formula; space group; case; theory; remark; result; observed
SmOF; R-3m, no. 166; -; DFT (PBEsol); -; "density of states within about 0.2 eV of the Fermi energy 2.122 states/eV per atom; spin polarisation near the Fermi level 100 %; largest atomic spin magnetic moment 4.995 Bohr magnetons"; -
GeSi8C; R3m; -; r2SCAN meta-GGA; -; enthalpy of formation 0.20 eV/atom; -
Pd4Ag3Al; I4/mmm; on the lattice of Pd4Zn3Al; BLYP; -; density of states within about 0.2 eV of the Fermi energy 0.233 states/eV per atom; -
Al2W5; R-3m, no. 166; -; DFT (PBEsol); -; volume per atom 15.4 Å³ per atom; -
AlGaN2; P3m1, no. 156; -; RPA@r2SCAN; -; energy relative to the P-3m1 ordering 3.573 meV per atom; -
WGe2; P6222; -; LDA+SOC; -; computed VBM–CBM gap 0.00 eV; -
C20H10N2; P-1, no. 2; -; r2SCAN+D3(BJ); -; hole effective mass (harmonic mean over directions) 2.988 m_0; -
Ni12AlSi3; P4/mmm, no. 123; +3% [001] uniaxial strain; HSE06 hybrid DFT; -; computed VBM–CBM gap 0.00 eV; -
La4VP2Se; P2/m; -; HSE06 hybrid DFT; not the ground state; min. optical phonon freq. at Γ (imag. as negative) 62.56 cm-1; -
FeCo4Sn5; P4/mmm, no. 123; with the lattice vectors of FeCo4Al5; PBEsol+DMFT; -; "largest screened d-shell local moment in the paramagnetic phase 0.287 Bohr magnetons; largest equal-time local magnetic moment of any d shell 1.543 Bohr magnetons; quasi-particle mass in units of the bare band mass 1.329"; -
Fe6GaMg; P4/mmm, no. 123; -; HSE12s; doubtful: it relaxed to a cell whose proportions differ from the given one's by over 8%; "density of states within about 0.2 eV of the Fermi energy 0.399 states/eV per atom; spin polarisation near the Fermi level -45.00 %; largest atomic spin magnetic moment 3.323 Bohr magnetons"; -
KFeO3; Pm-3m, no. 221; with the lattice vectors of KOsO3; r2SCAN+SOC; -; "density of states within about 0.2 eV of the Fermi energy 0.342 states/eV per atom; largest atomic spin magnetic moment 3.091 Bohr magnetons; magnitude of the largest atomic orbital magnetic moment 0.010 Bohr magnetons"; -
fluorite-type PtSn2; Fm-3m, no. 225; +0.75% biaxial strain parallel to (111); r2SCAN+SOC; -; computed VBM–CBM gap 0.00 eV; -
V2Pt2S6TeSe; P1, no. 1; FM state; rVV10; -; volume per atom 20.4 Å³ per atom; -
β-Mn2V2O7; C2/m, no. 12; -2.4% biaxial strain parallel to (001); r2SCAN meta-GGA; -; computed VBM–CBM gap 0.26 eV; unstrained Mn2V2O7 (beta, monoclinic thortveitite-like, C2/m): band gap 1.75 eV (powder, UV-vis diffuse reflectance)
FeSbTe; P2_1/c, no. 14; -; r2SCAN meta-GGA; -; hole effective mass (harmonic mean over directions) 0.714 m_0; -
SrMg2Ir4Si4; I-42m, no. 121; -3% [100] uniaxial strain; sX-LDA; -; density of states within about 0.4 eV of the Fermi energy 0.309 states/eV per atom; -
Ga7AlTe3Se5; P3m1; at 4 GPa; PET-OMAD-S+D3(BJ) (machine-learned potential); -; volume per atom 22.8 Å³ per atom; -
Ta7Mo; P4/mmm, no. 123; +2% biaxial strain parallel to (001); r2SCAN meta-GGA; -; strain perpendicular to the (001) plane -2.334 %; -
Hf6MnAsP; P-6, no. 174; collinear AFM, moments changing sign from one (10-10) plane to the next; DFT (PBEsol); -; density of states within about 0.4 eV of the Fermi energy 0.806 states/eV per atom; -
Zn5S3Se2; R3m, no. 160; under uniaxial strain of -2.25% in the [0001] direction, other dimensions fixed; vdW-DF2; -; "hole effective mass (harmonic mean over directions) 0.354 m_0; strain energy 4.236 meV per atom; uniaxial stress (tension positive) -2.682 GPa"; -
HfPdSb; P-62m, no. 189; +1% biaxial strain parallel to (0001); HSE06 hybrid DFT; -; computed VBM–CBM gap 0.00 eV; -
Pt6Pd5Si; Cmmm; -; DFT (PBEsol); -; enthalpy of formation -0.17 eV/atom; -
h-BN; -; -; DFT-LDA; -; volume per atom 8.6 Å³ per atom; volume 9.04 Å³/atom (diffraction)
CuZrF6; I4/m; -; SevenNet-0 (machine-learned potential); doubtful: it includes the strain energy of another functional's geometry; enthalpy of formation -2.79 eV/atom; -
HMgOF; Pmn21; -; SCAN; -; computed VBM–CBM gap 5.72 eV; -
Al2Ga2SSe5; P-3m1, no. 164; -; HSE12; doubtful; computed minimum direct energy gap 1.091 eV; -
BaZnCu2P2; P-3m1, no. 164; -; SevenNet-0 (machine-learned potential); -; enthalpy of formation -0.45 eV/atom; -
TiWPt2Al4; Pmm2; -2% biaxial strain in the (001) plane; PET-MAD-S 1.6 (machine-learned potential); -; volume per atom 14.9 Å³ per atom; -
ZnSnS3; R-3, no. 148; -; DFT (PBEsol); -; computed VBM–CBM gap 1.18 eV; -
Cs2RhCl2Br4; I4/mmm, no. 139; -; SevenNet-0 (machine-learned potential); -; "C44 3.11 GPa; Voigt-Reuss-Hill Poisson ratio ν_VRH 0.369; polycrystalline longitudinal sound velocity 1.822 km s⁻¹; transverse wave speed cT in a polycrystalline solid 0.830 km s⁻¹; Debye temperature from elastic constants 84.41 K"; -
Ag3BrI2; Imm2, no. 44; -; PET-OMAD-S (machine-learned potential); without LO-TO splitting; ω_max(Γ) 132 cm-1; -